Simulation summary

Compound  Space group  Case  Theory  Remark  Result  observed
beta-nickel monoaluminide  -  (110)-oriented surface, 12.2 Å thick film  RPBE  doubtful: it includes the strain energy of another functional's geometry  E_surf 1.4 J/m²  -
Bi2InSbTe6  Pm  -  PBE+D3  -  calculated VBM–CBM gap 0.0 eV  -
Al2GaNP2  P3m1  (11-20)-oriented surface, 5.5 Å thick film  MS2  -  VBM depth below vacuum 5.5 eV  -
GeSi5N8  I-4  neutral Si vacancy defect (site 1 of 2), 28 atoms per supercell  PBE0  -  calculated maximum gap around the Fermi energy 2.624 eV; calculated gap between the highest occupied and lowest unoccupied levels 2.212 eV; total spin magnetic moment of the cell 4 Bohr magnetons; maximum site-projected spin moment 0.526 Bohr magnetons  -
RbFeCl3  P6_3/mmc  -  r2SCAN meta-GGA  -  lattice parameter a 7.113 Å; unit cell dimension c 5.882 Å; volumetric mass density 3.191 g/cm^3; average nearest-neighbor distance 2.692 Å; smallest interatomic separation 2.475 Å  a = 6.99, c = 5.95 Å (4.2 K, neutron powder diffraction)
TaNb3Si4C8  I-4m2  -  PET-OMat-S (machine-learned potential)  -  bulk modulus 184 GPa  -
NaAlSSe  R3m  -  DFT-LDA  doubtful  hole effective mass (harmonic mean over directions) 0.459 mₑ  -
K4Pb2P2BrCl  Immm  -  PBE+D3  doubtful: the cell and its end members may not have kept one structure  mixing enthalpy with respect to Cmmm K2PbPCl and Cmmm K2PbPBr -2.716 meV per atom  -